Simulation summary

1. Cd2Zr3O8 (No. 12), +0.5% biaxial strain in the (010) plane: r2SCAN meta-GGA strain energy 0.394 meV/atom, half-trace of the in-plane stress tensor (compression negative) 1.123 GPa
2. C6H18AlCl3N2 (Pnma), +1% uniaxial strain along [100]: r2SCAN+D4 (remark: doubtful) hole conductivity effective mass (directional harmonic mean) 3.136 m0
3. NaBiTi2O6 (No. 146): HSEsol theoretical smallest direct gap 3.993 eV; vs experiment: Bi0.5Na0.5TiO3 (rhombohedral perovskite, R3c): band gap = 3.3 eV
4. TaPtNi2 (P4/mmm): HSE06 hybrid DFT lowest q = 0 optical phonon frequency ν_opt (minus sign if imaginary) 101.7 1/cm
5. In3Al2P4As (No. 160): LAK (remark: doubtful: it includes the strain energy of another functional's geometry) formation energy per atom -0.52 eV per atom
6. Rb2Pb2AsP (No. 160), on the lattice of Cs2Pb2AsP: GW (G₀W₀@PBE) theoretical smallest direct gap 0.730 eV
7. Fe2Ni12GaSn (No. 139): PET-OMat-S (machine-learned potential) (remark: without LO-TO splitting) highest-frequency Γ mode without LO–TO splitting 283 1/cm
8. Hf2TaW6 (No. 12), on the lattice of Ti2TaW6: HSE06 hybrid DFT theoretical band gap 0.00 eV
9. ZrTeSe2 (No. 6): r2SCAN meta-GGA theoretical band gap 0.00 eV
10. Sr2HfS4 (No. 55): GGA-PBEsol polycrystalline transverse sound velocity 2.566 km/s, Debye temperature Θ_D from the average sound velocity 294.3 K
11. Ti2Co4AlCu (P4/mmm), at 10 GPa: GGA-PBEsol unit-cell edge length a 3.836 Å, lattice parameter c 12.10 Å, mass density 7.875 g cm⁻³, avg. NN distance r_NN 2.419 Å, average Al-site bond length (12 nearest neighbors) 2.520 Å
12. CO2 (No. 136), started as P42/mnm: RPA@r2SCAN formation energy per atom -1.38 eV per atom
13. 1T-TiSeS (No. 156): SCAN+rVV10 electronic DOS in a window of about ±0.2 eV centered on the Fermi energy 0.168 states/eV per atom, average electron speed at the Fermi level 2.803 10⁵ m/s
14. Co2B (No. 140), +1% uniaxial strain along [110], other dimensions held: HSE12s (remark: doubtful: it relaxed to a cell whose proportions differ from the given one's by over 8%) magnetic moment 1.36 Bohr magnetons per atom; vs experiment: unstrained Co2B (Al2Cu type, I4/mcm): saturation moment per atom = 0.507 μB (bulk magnetic measurements)
15. SbSe2 (No. 12), started as C2/m: r2SCAN+D3(BJ) smallest separation between any antimony atom and another atom 2.598 Å
16. AcFeO6I (No. 149): PBEsol+SOC largest local magnetic moment (spin contribution) 0.001 Bohr magnetons
17. Pb2SbTaO6 (No. 148), at 6 GPa: GW (G₀W₀@PBEsol) theoretical smallest direct gap 1.284 eV
18. Ga4Al2AsSb5 (No. 5), -0.5% biaxial strain in the (001) plane: TASK theoretical band gap 1.29 eV
19. FeMnO3 (P21/m): r2SCAN meta-GGA magnetic moment 1.40 Bohr magnetons per atom
20. SrAsH (No. 160), +1.5% biaxial strain in the (0001) plane: PBEsol+D3 volume per atom 21.3 Å³/atom
21. PtCo2PdNi4 (No. 47): PBEsol+SOC magnetic moment 0.87 Bohr magnetons per atom
22. MgPbSnS3 (P3m1): BEEF-vdW elastic tensor component C13 40.31 GPa, elastic tensor component C33 96.74 GPa, elastic tensor component C44 38.27 GPa, Poisson's ratio from the Hill-averaged bulk and shear moduli 0.278, longitudinal sound speed in the polycrystalline material 4.310 km/s, polycrystalline transverse sound velocity 2.391 km/s
23. TaMnNi5Rh (No. 47), +1.6% uniaxial strain along [010]: MS1 electronic DOS in a window of about ±0.2 eV centered on the Fermi energy 0.589 states/eV per atom, spin polarization near E_F -36.52 %, largest local magnetic moment (spin contribution) 3.825 Bohr magnetons, strain energy 2.438 meV/atom, σ_uniaxial (tensile > 0) 3.693 GPa
24. CoPd4In3 (No. 10), +1.6% biaxial strain in the (001) plane, other dimensions held: HSE06 hybrid DFT theoretical band gap 0.00 eV
25. chalcopyrite CdGeAs2: DFT-LDA volume per atom 24.2 Å³/atom
26. Sc4Ir3 (No. 166): r2SCAN meta-GGA elastic tensor component C33 185.0 GPa, elastic tensor component C44 63.59 GPa, Poisson's ratio from the Hill-averaged bulk and shear moduli 0.329, longitudinal sound speed in the polycrystalline material 4.638 km/s, polycrystalline transverse sound velocity 2.341 km/s, Debye temperature Θ_D from the average sound velocity 295.0 K
27. LaTaN2O (No. 69), +0.75% biaxial strain in the (001) plane: PET-MAD-S 1.6+D3(BJ) (machine-learned potential) strain energy 1.749 meV/atom, half-trace of the in-plane stress tensor (compression negative) 2.804 GPa
28. PbCd2SSe2 (P3m1), on the lattice of PbGe2SSe2: r2SCAN meta-GGA theoretical smallest direct gap 1.312 eV
29. YMnFeGe2 (No. 119), -0.75% biaxial strain in the (001) plane: PBEsol+DMFT maximum dynamically screened moment of a d shell in the paramagnetic state 2.400 Bohr magnetons, largest equal-time local magnetic moment of any d shell 2.856 Bohr magnetons
30. V2W3O12 (No. 60): AM05 electronic DOS in a window of about ±0.4 eV centered on the Fermi energy 0.356 states/eV per atom, spin polarization near E_F 99.33 %, largest local magnetic moment (spin contribution) 1.685 Bohr magnetons
31. PdPt5 (No. 12), -0.75% uniaxial strain along [010]: r2SCAN meta-GGA volume per atom 15.2 Å³/atom
32. In2GaP3 (No. 71): r2SCAN meta-GGA volume per atom 19.4 Å³/atom